ZnAu2F8 (P21/c): calculated and measured properties

Volume. Calculations give 13.37 Å³/atom with r²SCAN+rVV10 and 14.01 Å³/atom with r2SCAN. Experiment gives 14.07 Å³/atom (diffraction).